DFT results

Within DFT-PBEsol, Hf3Zr6Ti3Fe2Se4 (P31m) (at 1.5 GPa) is found to have a V/N of 17.6 Å³ per atom.
Within DFT-r2SCAN, CuHg2GaS4 (Aem2) is found to have a V/N of 22.0 Å³ per atom.
UNiAs2 (#129) was studied in MACE-MPA-0 (machine-learned potential) (remark: not the ground state), where its V/N equals 18.0 Å³ per atom.
CoIn2 (#70) (pressurized to 2.5 GPa) was studied in r2SCAN+rVV10, where its V/N equals 17.4 Å³ per atom. As measured, CoIn2 (Fddd) at ambient pressure has a volume of 18.46 Å³/atom (diffraction).
Within r2SCAN+D3(BJ), In2AlGaSe6 (R3m) (+1.5% uniaxial strain along [11-20]) is found to have a V/N of 25.6 Å³ per atom.
Within PET-OMat-S (machine-learned potential), CuAu-ordered copper indium sulfide (ε_[110] = -1%, uniaxial) is found to have a V/N of 21.7 Å³ per atom. Experimentally, unstrained CuInS2 (I-42d) has a volume of 21.22 Å³/atom (diffraction).
Within DFT-PBEsol, MgGeSbAs (Ama2) (C2 order with 58% unlike pairs) is found to have a V/N of 27.9 Å³ per atom.
Within MACE-MPA-0 (machine-learned potential), ordered AlTa0.5Nb0.5O4 (#2) is found to have a V/N of 10.4 Å³ per atom.